First-principles data

According to r2SCAN+rVV10, Sc₃PbN (Pm-3m) has an energy of formation of -1.23 eV per atom.
According to r2SCAN+U, beta-manganese(IV) oxide has an energy of formation of -1.84 eV per atom. In experiments on MnO2 (P42/mnm), the formation enthalpy is -520 kJ/mol (298 K, Kubaschewski thermochemical tables).